With DFT-PBEsol, we obtain for the (100) surface of MnP-type NiSi (Pnma) (10.2 Å film) a workfunction of 4.9 eV. In experiments on NiSi (Pnma), the work function is 4.84 eV (approximate value).
Calculations on the (111) face of IrSn2 (#225) (11.0 Å film) with DFT-r2SCAN yield a workfunction of 4.6 eV.
With DFT-PBE, we obtain for a 2D sheet of Cu2SO a workfunction of 5.1 eV.
With DFT (LDA), we obtain for the (110) face of AgCdIn (#69) (4.7 Å film) a workfunction of 4.3 eV.
With DFT-PBEsol, we obtain for the (0001) surface of Mo3Sn (P63/mmc) (9.3 Å film) a workfunction of 4.6 eV.
Calculations on a 2D sheet of InSbTe3 (#160) (2 layers) with PBE+D3(BJ) (remark: doubtful) yield a workfunction of 4.5 eV.
Calculations on the (110) face of TiHfCN (#123) (11.1 Å film) with DFT-PBE yield a workfunction of 3.1 eV.
Calculations on the (010) face of PdNiSi2 (#11) (3.4 Å film) with DFT-r2SCAN yield a workfunction of 4.7 eV.
Calculations on the (100) surface of Cu2Sb-type MnAlGe (P4/nmm) (3.9 Å film) with DFT (LDA) yield a workfunction of 4.4 eV.
With LDA+SOC, we obtain for the point defect As_S in a sheet of PtSSe (25% As) (remark: doubtful) a workfunction of 5.8 eV.
Calculations on the (311) face of aluminum (10.9 Å film) with DFT (LDA) yield a workfunction of 4.2 eV. Measurements on Al (Fm-3m) find a work function of 4.25 eV (approximate value).
With RPBE, we obtain for the (311) face of CaF2-type cobalt disilicide (9.6 Å film) a workfunction of 4.6 eV. As measured, CoSi2 (Fm-3m) has a work function of 4.4 eV.
Calculations on the (110) face of PdNiGeSi (#25) (7.0 Å film) with DFT-PBEsol yield a workfunction of 4.8 eV.
With DFT-PBEsol, we obtain for the (110) face of palladium (4.2 Å film) a workfunction of 4.7 eV. In experiments on it, the work function is 5.2 eV ((110) face).
With SCAN, we obtain for a 2D sheet of 3R-tantalum disulfide (#160) (4 layers) a workfunction of 6.1 eV. As measured, TaS2 (P63/mmc) has a work function of 5.6 eV.
With DFT-PBEsol, we obtain for the (11-20) surface of CoAl2 (P-3m1) (4.1 Å film) a workfunction of 4.2 eV.
With DFT-r2SCAN, we obtain for the (11-20) face of ScBC (#194) (5.8 Å film) a workfunction of 3.4 eV.
Calculations on the (11-20) face of gamma-molybdenum monocarbide (#187) (5.8 Å film) with DFT-PBEsol yield a workfunction of 4.1 eV. As measured, MoC (phase not stated) has a work function of 3.8 eV.
With DFT-r2SCAN, we obtain for a thin film exposing the (001) face of molybdenum (about 8 Å thick, with W for the outermost Mo) a workfunction of 4.1 eV.
With DFT-PBE, we obtain for the (100) surface of Ca2Sb (I4/mmm) (7.1 Å film) a workfunction of 2.1 eV.
With vdW-DF-cx, we obtain for the (11-20) face of ZrTiCS (#160) (5.0 Å film) a workfunction of 3.4 eV.
With DFT-PBEsol, we obtain for the (001) face of nickel (6.9 Å film) a workfunction of 5.0 eV. In experiments on the (001) surface of Ni (Fm-3m), the work function is 5.22 eV ((001) face).
Calculations on the point defect As_Te (site 1 of 6) in a sheet of BiSb3Te6 (1 in 12) with DFT-PBEsol yield a workfunction of 5.0 eV.
Calculations on a thin film exposing the (100) face of indium bismuthide (about 10 Å thick) with RPBE yield a workfunction of 3.8 eV.
With DFT-PBEsol, we obtain for the (001) face of Ti2NbN3 (#71) (18.2 Å film) a workfunction of 3.5 eV.
With DFT-PBE, we obtain for the (11-20) face of PdAu (#166) (4.3 Å film) a workfunction of 5.0 eV.
With DFT-PBEsol, we obtain for the (101) face of ThCr2Si2-type BaRh2As2 (3.8 Å film) a workfunction of 4.4 eV.
With DFT-PBE, we obtain for the (001) face of α-molybdenum disilicide (3.9 Å film) a workfunction of 4.4 eV. When MoSi2 (I4/mmm) is measured, the work function is 4.5 eV (approximate mid-value of reported values).
Calculations on the (100) face of TiNbP2 (#44) (9.9 Å film) with DFT-PBE yield a workfunction of 4.6 eV.
Calculations on the (111) surface of Ni3Ga (Pm-3m) (6.1 Å film) with DFT-PBEsol yield a workfunction of 4.9 eV.
With DFT-PBEsol, we obtain for the (110) face of gamma-titanium aluminide (7.9 Å film) a workfunction of 4.1 eV.
Calculations on a sheet of GeBiSbTe4 (Pm) (2 layers) with DFT-PBE (remark: doubtful) yield a workfunction of 5.0 eV.